| Compound | Symmetry | Case | Method | Remark | Result | experiment |
|---|---|---|---|---|---|---|
| ordered Hf0.25Zr0.5Ti0.25O2 | I-4, no. 82 | neutral interstitial copper atom, relative to the pure elements, supercell of 24 atoms | DFT-PBE | - | formation energy 4.44 eV | - |
| low quartz (SiO2) | - | aluminum dopant on a silicon site, 1 of 9 replaced | PW91 | - | net spin moment of the cell 1 μB; largest spin moment on one atom 0.134 μB | - |
| hexagonal Y2O2S(11-20) surface | P-3m1, no. 164 | slab thickness = 5.6 Å | DFT-PBEsol | - | surface energy 1.34 J/m² | - |
| RbBr | Pm-3m, no. 221 | - | DFT (LDA) | - | volume 31.3 Å³ per atom | RbBr (Fm-3m): volume 40.65 Å³/atom (diffraction) |
| Ir2P | Fm-3m | (111) surface, 12.9 Å film | DFT-PBE | - | work function 4.95 eV | - |
| Sb2SeTe2 | R3m | sheet, 2 layers | LAK | doubtful | ionization energy 4.27 eV | - |
| PdPt3Ge4 | Pm | - | WC | doubtful: it includes the strain energy of another functional's geometry | energy of mixing from PtGe and PdGe in the Pnma structure -8.637 meV/atom | - |
| WTiTe2Se2 | - | sheet | DFT (r2SCAN) | doubtful: it includes the strain energy of another functional's geometry | energy of mixing from WTiTe4 and WTiSe4 as such sheets -4.262 meV/atom | - |
| ScLiSn | F-43m | Pb substituting for Li, 1 in 8 | DFT-PBEsol | doubtful: it includes the strain energy of another functional's geometry | substitution energy 1.20 eV | - |
| sulvanite-type Cu3TaS4 | - | - | DFT-PBEsol | - | lattice constant a 5.436 Å; density 5.166 g/cm³; mean distance to the nearest neighbour 2.317 Å; mean distance from S to its 4 nearest neighbours 2.330 Å | a = 5.504 Å (powder) |
| 4Hb-TaSe2 | P63/mmc | sheet, 5 layers | PBE+D3(BJ) | - | mean distance to the nearest neighbour 2.595 Å; height between the outermost atoms 27.87 Å; mean spacing of the layers 6.128 Å | - |
| ZrC | P63/mmc, no. 194 | - | optB86b-vdW | doubtful | density of states within about 0.4 eV of the Fermi level 0.181 states/eV per atom | - |